First-principles data

When Ca2 Co1 Pt3 [C2/m] is calculated with PBEsol, the volume is 17.4 Å³/atom.

We ran r²SCAN on SrMoF6 [C2/m] (remark: doubtful: it relaxed to a cell whose proportions differ from the given one's by over 8%) and found that its magnetic moment is 0.25 μB/atom.

We ran vdW-DF2 on Ir2 La1 Zr2 [I4/mmm] and found that its formation energy is -0.91 eV/atom.

We ran r²SCAN on Ta2FeCoPd4 [Cmmm] and found that its density of states within about 0.2 eV of the Fermi level is 0.609 states/eV per atom, its spin polarisation near the Fermi level is -52.44 % and its largest spin moment on one atom is 2.773 μB.

We ran r²SCAN on dolomite CaMgC$_{2}$O$_{6}$ [R$\bar{3}$] (+1% [0001] uniaxial strain) and found that its lattice constant a is 4.807 Å, its lattice constant c is 16.06 Å, its density is 2.859 g/cm³, its mean distance to the nearest neighbour is 1.479 Å, its shortest distance from O to its first shell of neighbours is 1.290 Å and its longest distance from O to its first shell of neighbours is 1.290 Å. As measured, unstrained CaMgC2O6 (dolomite, R-3) has a = 4.808, c = 16.01 Å (299 K, X-ray diffraction) and a density of 2.87 g/cm³.

We ran SCAN+rVV10 on La1 Pd1 Sb1 [F$\bar{4}$3m] and found that its formation energy is -1.25 eV/atom.

When anatase TiO2 [I41/amd] (+1.5% shear strain between [100] and [001]) is calculated with GFN1-xTB (tight binding), the energy relative to the unstrained cell is 0.272 meV/atom and the shear stress is 0.620 GPa.

When Ta3 W1 Zr2 [R$\bar{3}$m] is calculated with vdW-DF2, the calculated band gap is 0.00 eV.

We ran HISS on Fe4 Hf1 Si3 [P4/mmm] and found that its bulk modulus is 279 GPa.

When Ag2 Al3 La1 [P6/mmm] (same cell size and shape as LaPd$_{2}$Al$_{3}$) is calculated with r²SCAN, the density of states within about 0.2 eV of the Fermi level is 0.246 states/eV per atom, the Drude plasma energy (mean over directions) is 4.431 eV, the Drude plasma energy (in the basal plane) is 4.605 eV, the Drude plasma energy (along c) is 4.061 eV, the resistivity times mean free path, ρλ (mean over directions) is 19.06 10⁻¹⁶ Ω m² and the resistivity times mean free path, ρλ (in the basal plane) is 17.32 10⁻¹⁶ Ω m².

When Tl2InH3F6 [C2/m] is calculated with PBEsol, the volume is 19.0 Å³/atom.

When Bi1 Br2 Ca4 P1 [P2/m] is calculated with HSE06, the lattice constant a is 7.604 Å, the lattice constant b is 4.416 Å, the lattice constant c is 7.734 Å, the density is 3.818 g/cm³, the mean distance to the nearest neighbour is 2.996 Å and the β of the conventional cell is 110.3 °.

When Rb3AuBr2 [I4/mmm] is calculated with HSE06, the density is 3.907 g/cm³, the mean distance to the nearest neighbour is 3.489 Å, the lattice constant a is 4.969 Å, the lattice constant c is 21.11 Å and the mean distance from the Br site to its 6 nearest neighbours is 3.509 Å.

We ran PBEsol on Ga4 In1 Mg1 S8 [F$\bar{4}$3m] (-1% [111] uniaxial strain) and found that its volume is 19.7 Å³/atom.

We ran rigid-ion Morse (force field) on Al2 Mg1 O6 Ti1 [R3] (-2.4% [0001] uniaxial strain) and found that its lowest optical phonon at the zone centre (negative if imaginary) is 237.5 cm⁻¹.

When Mo3 Ni2 Ta1 [Fmm2] is calculated with HISS, the volume is 14.0 Å³/atom.

We ran r²SCAN on tellurium dioxide (TeO$_{2}$) [C2] (under 4.5 GPa pressure) and found that its calculated band gap is 3.24 eV. Experiment gives TeO2 (α, P41212) at ambient pressure an optical gap of 3.75 eV.

We ran r²SCANh on NbRhSn [F-43m] (+0.75% uniaxial strain along [111]) and found that its calculated smallest direct gap is 1.596 eV.

We ran r²SCAN on Ge2 S5 Sb1 Sc1 [Cm] and found that its highest zone-centre vibration of the computed cell is 309.4 cm⁻¹.

When Au3 Mg4 Pt1 Sb4 [P$\bar{4}$3m] is calculated with PET-OMAD-S (machine-learned potential), the shear modulus (Hill average) is 31.23 GPa, the Young's modulus (Hill average) is 82.84 GPa, the highest zone-centre vibration of the computed cell is 234.6 cm⁻¹, the energy of mixing from MgPtSb and MgAuSb in the F-43m structure is -14.45 meV/atom, the Poisson's ratio (Hill average) is 0.326 and the longitudinal speed of sound in a polycrystal is 3.736 km/s.

When Al1 C1 Ta2 [R3m] is calculated with PBEsol, the formation energy is -0.57 eV/atom.

When BaSrSi8O18 [P312] is calculated with SOGGA11, the hole mass (harmonic mean over directions) is 2.168 m_e.

When YAuSi [P63mc] is calculated with rSCAN, the density of states within about 0.2 eV of the Fermi level is 0.384 states/eV per atom.

We ran PET-MAD-S 1.6 (machine-learned potential) on F1 Na1 Ra1 S1 [P4/nmm] and found that its elastic constant C44 is 8.81 GPa, its Poisson's ratio (Hill average) is 0.363, its longitudinal speed of sound in a polycrystal is 3.365 km/s, its transverse speed of sound in a polycrystal is 1.561 km/s and its elastic Debye temperature is 181.6 K.

When Mo4 W5 [P$\bar{3}$m1] is calculated with LDA, the density of states within about 0.2 eV of the Fermi level is 0.525 states/eV per atom.

When Al1 As7 Ga5 In1 [R3m] is calculated with PBEsol (remark: doubtful: the gap is so narrow that the bands may be inverted), the electron effective mass is 0.03 m_e.

When Al3 Ni1 Pt4 [I4/mmm] is calculated with PET-OMat-S (machine-learned potential), the elastic Debye temperature is 342.2 K.

When Ni1 Si2 V2 [P4/mbm] is calculated with r²SCAN-L, the volume is 12.5 Å³/atom.

When A7 phosphorus [R$\bar{3}$m] is calculated with PET-OMAD-S (machine-learned potential), the volume is 14.9 Å³/atom. As measured, P (Cmce) has a volume of 19.03 Å³/atom (293 K, diffraction).

When CdHfO3 [R-3] is calculated with LDA, the volume is 12.6 Å³/atom.

When rhombohedral perovskite lanthanum chromium oxide is calculated with MACE-MPA-0 (machine-learned potential) (remark: not the ground state), the volume is 12.3 Å³/atom. Measurements on it find a volume of 11.79 Å³/atom (diffraction).

We ran PBEsol on ordered In$_{0.8}$Al$_{0.2}$Sb [I$\bar{4}$m2] (strained +0.75% in shear between [110] and [001]) and found that its energy relative to the unstrained cell is 0.156 meV/atom and its shear stress is 0.201 GPa.